D1a MoNi4: theory against experiment

Volume: calculated: rMS-RPBEl 11.36 Å³/atom; PBEsol 11.22 Å³/atom; SCAN+rVV10 11.14 Å³/atom; SevenNet-0 (machine-learned potential) 11.71 Å³/atom; LDA 10.93 Å³/atom; HISS 11.08 Å³/atom; HSE06 11.24 Å³/atom; r2SCAN 11.33 Å³/atom; r²SCAN+rVV10 11.22 Å³/atom; PET-OMat-S (machine-learned potential) 11.62 Å³/atom; HSE12 11.16 Å³/atom; PBE 11.69 Å³/atom; MACE-MPA-0 (machine-learned potential) 11.77 Å³/atom; HISS+SOC 11.08 Å³/atom | measured: 11.66 Å³/atom (diffraction)
Lattice constant c: calculated: PBEsol 3.511 Å; r2SCAN 3.521 Å; PBE 3.558 Å | measured: 3.564 Å (tetragonal, X-ray diffraction); 3.56 Å (D1a); 3.57 Å (D1a); 3.592 Å (β, tetragonal)
Band gap: calculated: LAK 0.00 eV; PBEsol+DMFT 0.00 eV; MS2 0.00 eV; optB86b-vdW 0.00 eV; BEEF-vdW 0.00 eV; r2SCAN 0.00 eV; LDA 0.00 eV; HSE06 0.00 eV; vdW-DF2 0.00 eV; AM05 0.00 eV; PBEsol 0.00 eV; PBE 0.00 eV; TM 0.00 eV; OFR2 0.00 eV | measured: 0 eV (metallic, no gap)